Relaxed structures from a DFT study of interstitial C in YF3 (Pnma)

They can include metastable forms and reference structures, such as a clean host or a free molecule. Learned potentials proposed many of the starting structures, and made any amorphous part.

A periodic cell (CF72Y24, charge -1, atomic moments summing to 0.7 μB), relaxed in r2SCAN:
97
Lattice="6.3732 -6.8609 4.3766 -6.3732 -6.8609 -4.3766 6.3732 0 -8.7532" pbc="T T T"
F 2.015 -6.381 -11.27
Y 2.346 -8.557 -10.65
F 1.073 -7.319 -9.202
F 3.072 -5.104 -9.089
Y 5.554 -8.551 -9.043
Y 5.489 -1.701 -8.986
Y 0.874 -5.109 -8.509
F 3.348 -8.553 -8.367
F -1.002 -6.371 -8.334
F 5.327 -10.676 -8.216
F 5.332 -6.406 -8.237
F 5.322 -3.848 -8.222
F 2.143 -10.688 -7.11
F 2.158 -6.395 -7.092
F 8.516 -6.403 -7.113
F 8.49 -3.858 -7.068
F 2.152 -3.828 -7.091
F 0.208 -8.61 -6.982
F 6.515 -8.533 -6.954
Y 4.022 -11.972 -6.851
F 8.415 -10.652 -6.944
F 6.505 -1.684 -6.922
Y 4.03 -5.117 -6.836
Y 2.364 -8.541 -6.302
Y 8.716 -8.532 -6.292
F -1.935 -7.396 -6.282
Y 2.346 -1.681 -6.285
F 6.195 -11.95 -6.156
F -0.093 -5.114 -6.238
F 6.227 -5.123 -6.177
F 4.24 -9.817 -6.04
F 4.259 -7.255 -6.046
F 4.255 -2.964 -6.05
F 4.218 -0.41 -6.031
F 1.053 -9.832 -4.926
F 1.073 -7.269 -4.932
F 7.418 -7.231 -4.925
F 1.055 -2.971 -4.945
F 7.416 -2.991 -4.91
F 3.02 -11.969 -4.815
F 7.44 -9.771 -4.848
C -3.177 -5.118 -4.76
F 3.05 -5.111 -4.768
F 9.41 -5.114 -4.77
Y -0.823 -8.551 -4.674
Y 5.544 -8.527 -4.651
F -3.399 -6.585 -4.686
Y 5.525 -1.678 -4.623
Y 0.829 -11.974 -4.098
Y 0.83 -5.108 -4.121
Y 7.203 -5.112 -4.1
F 3.332 -8.524 -4.008
F 9.671 -8.537 -3.984
F 3.289 -1.71 -4.014
F -1.043 -10.703 -3.852
F 5.367 -10.654 -3.897
F -2.994 -8.742 -3.942
F 5.306 -3.836 -3.857
F -0.98 -6.432 -3.832
F 5.308 -6.39 -3.845
F 11.634 -6.398 -3.815
F -0.996 -3.8 -3.816
F 2.147 -13.271 -2.767
F 2.14 -10.654 -2.791
F 2.13 -6.403 -2.733
F 8.502 -6.395 -2.731
F 2.127 -3.82 -2.72
Y 4.059 -11.958 -2.582
F 0.152 -8.57 -2.574
F 6.521 -8.508 -2.584
F 0.191 -1.703 -2.633
Y -2.373 -5.099 -2.451
Y 4.001 -5.108 -2.464
Y 2.366 -8.562 -1.923
Y 2.364 -1.631 -1.88
F -0.139 -11.949 -1.795
F -0.115 -5.116 -1.801
F 6.226 -5.107 -1.808
F 4.286 -9.773 -1.729
F -2.14 -7.283 -1.677
F -2.141 -2.951 -1.654
F 4.241 -2.998 -1.668
F -2.134 -9.85 -1.635
F 4.228 -7.239 -1.643
F 7.414 -7.245 -0.553
F 0.835 -0.431 -0.58
F 1.073 -9.82 -0.515
F 1.072 -7.266 -0.539
F 1.05 -2.955 -0.514
F 3.047 -5.109 -0.385
Y 5.545 -8.552 -0.276
Y 0.864 -11.973 0.328
Y 0.845 -5.112 0.254
F 3.336 -8.574 0.387
F 5.317 -6.403 0.541
Y 4.032 -5.114 1.926
F 4.238 -7.263 2.722

A periodic cell (CF72Y24, charge -1, atomic moments summing to 0.7 μB), relaxed in r2SCAN:
97
Lattice="6.3732 -6.8609 4.3766 -6.3732 -6.8609 -4.3766 6.3732 0 -8.7532" pbc="T T T"
F 2.146 -6.483 -11.486
Y 2.372 -8.614 -10.666
F 1.066 -7.331 -9.285
F 3.041 -5.197 -9.122
Y 5.543 -8.614 -9.008
Y 5.545 -1.747 -9.032
Y 0.829 -5.195 -8.479
F 3.323 -8.611 -8.362
F 5.318 -10.751 -8.185
F -1.045 -6.491 -8.205
F 5.3 -6.453 -8.198
F 5.32 -3.89 -8.204
F 2.118 -10.757 -7.08
F 2.114 -6.467 -7.084
F 2.133 -3.904 -7.09
F 8.505 -3.863 -7.085
F 8.461 -10.809 -7.024
F 0.146 -8.599 -6.953
F 6.467 -8.608 -6.892
F 6.52 -1.754 -6.945
Y 4.027 -12.041 -6.845
F 8.308 -6.326 -6.848
Y 4.009 -5.181 -6.828
Y 2.343 -8.604 -6.294
Y 2.351 -1.749 -6.28
F 6.226 -12.074 -6.169
Y 8.688 -8.625 -6.171
F -0.142 -5.189 -6.175
F 6.165 -5.111 -6.147
F 4.221 -9.894 -6.039
F -2.142 -7.318 -6.017
F 4.215 -7.327 -6.038
F 4.23 -3.033 -6.02
F 4.244 -0.466 -6.022
F 1.051 -9.874 -4.908
F 7.38 -9.929 -4.857
F -5.317 -7.319 -4.917
F 1.041 -7.315 -4.893
F 1.046 -3.045 -4.914
F 7.44 -3.025 -4.896
F 3.076 -12.045 -4.769
F 7.375 -7.351 -4.795
F 3.025 -5.169 -4.763
F -3.336 -5.148 -4.764
F 9.458 -5.151 -4.739
Y 5.544 -1.749 -4.654
Y -0.845 -8.609 -4.63
Y 5.499 -8.612 -4.621
Y 0.884 -12.02 -4.144
Y 0.819 -5.171 -4.087
Y 7.221 -5.183 -4.13
F -3.047 -8.613 -3.992
F 3.302 -8.618 -4.041
F 3.337 -1.747 -3.984
F -1.05 -10.767 -3.862
F 5.307 -10.812 -3.905
F 9.726 -8.613 -3.938
F 5.3 -6.403 -3.927
F -1.073 -3.901 -3.862
F -1.072 -6.456 -3.837
F 11.705 -6.476 -3.824
F 5.33 -3.87 -3.843
F 2.135 -13.32 -2.722
F 2.141 -10.771 -2.723
F 8.529 -6.451 -2.722
F 2.139 -6.439 -2.699
F 2.134 -3.871 -2.741
F 0.115 -8.606 -2.576
F 6.551 -8.633 -2.597
F 0.139 -1.772 -2.582
Y 4.03 -12.051 -2.461
Y -2.366 -5.16 -2.454
Y 4.027 -5.164 -2.48
Y 2.373 -8.623 -1.926
F 4.357 -7.34 -1.859
Y 2.341 -1.747 -1.926
F 4.332 -9.93 -1.809
F -0.153 -5.152 -1.802
F 6.241 -5.177 -1.831
F -0.191 -12.018 -1.744
F -2.128 -9.902 -1.657
F 4.256 -3.003 -1.685
F -2.13 -7.318 -1.644
F -2.139 -3.067 -1.586
F 0.997 -9.922 -0.561
F 7.485 -7.324 -0.561
F 0.98 -7.29 -0.544
F 1.043 -3.019 -0.525
F 2.993 -4.98 -0.434
Y 5.51 -8.61 -0.328
Y 0.828 -12.031 0.276
F 3.399 -7.136 0.309
Y 0.823 -5.171 0.298
C 3.177 -8.603 0.384
F 5.538 -6.43 0.581
Y 4.009 -5.23 1.88
F 4.227 -7.312 2.767

A periodic cell (CF72Y24, charge -3, atomic moments summing to 0.7 μB), relaxed in r2SCAN with forces of up to 0.16 eV/Å left:
97
Lattice="6.3732 -6.8609 4.3766 -6.3732 -6.8609 -4.3766 6.3732 0 -8.7532" pbc="T T T"
F 2.175 -6.562 -11.538
Y 2.385 -8.577 -10.649
F 4.128 -3.091 -10.119
F 1.058 -7.269 -9.3
Y 5.62 -8.637 -9.031
F 3.127 -5.286 -9.033
Y 5.423 -1.693 -9.027
Y 0.876 -5.089 -8.612
F 3.266 -8.575 -8.372
F 5.152 -10.77 -8.214
F -1.017 -6.419 -8.199
F 5.31 -6.411 -8.161
F 5.333 -3.816 -8.107
F 2.09 -10.726 -7.123
F 2.03 -6.4 -7.063
F 8.33 -6.381 -7.07
F 2.118 -3.849 -7.146
F 8.484 -3.846 -7.095
F 0.124 -8.576 -6.96
Y 3.992 -5.148 -6.862
F 6.477 -1.683 -6.925
Y 3.953 -12.024 -6.847
Y 8.477 -8.785 -6.85
F 6.212 -8.449 -6.799
F 8.326 -11.137 -6.605
Y 2.335 -8.59 -6.306
Y 2.314 -1.702 -6.264
F 6.071 -12.074 -6.151
F -0.167 -5.141 -6.17
F 6.171 -5.097 -6.14
F 4.172 -9.889 -6.005
F -2.144 -7.311 -6.044
F 4.117 -7.257 -6.001
F 4.196 -3.005 -5.96
F 4.199 -0.4 -5.955
F 1.016 -9.894 -4.937
F 7.358 -9.781 -4.918
F 1.054 -7.338 -4.917
F 7.383 -7.269 -4.877
F 1.105 -2.995 -4.923
F 7.409 -2.989 -4.915
F 3.015 -12.028 -4.755
F -3.316 -5.254 -4.769
F 9.361 -5.175 -4.79
F 3.082 -5.105 -4.775
Y 5.537 -1.7 -4.664
Y -0.859 -8.589 -4.649
Y 5.502 -8.533 -4.61
Y 0.914 -5.189 -4.171
Y 0.809 -12.015 -4.066
Y 7.186 -5.171 -4.146
F -3.061 -8.62 -4.017
F 3.277 -8.614 -4.026
F -1.094 -10.74 -3.861
F -1.017 -6.451 -3.856
F 5.285 -6.35 -3.925
F 11.591 -6.43 -3.881
F 3.333 -1.697 -3.94
F 5.317 -10.731 -3.847
F 9.788 -8.497 -3.76
F -0.776 -3.948 -3.848
F 5.327 -3.83 -3.805
F 2.186 -6.405 -2.754
F 2.127 -13.308 -2.715
F 2.135 -10.754 -2.738
F 0.134 -8.598 -2.665
F 8.438 -6.407 -2.668
F 2.132 -3.865 -2.71
F 6.535 -8.598 -2.584
F 0.078 -1.734 -2.575
Y -2.34 -5.077 -2.51
Y 4.02 -12.004 -2.445
Y 4.04 -5.152 -2.436
F 4.415 -7.302 -1.862
Y 2.308 -1.718 -1.899
F -0.217 -12.065 -1.833
Y 2.274 -8.558 -1.838
F 6.225 -5.146 -1.79
F -2.15 -9.908 -1.677
F 4.236 -9.861 -1.677
F -2.099 -7.317 -1.684
F -0.218 -5.06 -1.747
F 4.222 -3 -1.66
F 0.898 -7.063 -0.716
F 0.987 -0.453 -0.573
F 7.366 -7.316 -0.487
F 1.01 -2.973 -0.527
F 3.031 -5.112 -0.385
Y 5.4 -8.621 -0.21
C 1.19 -9.73 -0.124
F 3.27 -7.785 0.115
Y 0.791 -11.959 0.307
Y 0.774 -5.103 0.264
F 5.319 -6.409 0.497
F 3.609 -9.921 0.771
Y 3.951 -5.229 1.891
F 4.124 -7.383 2.619
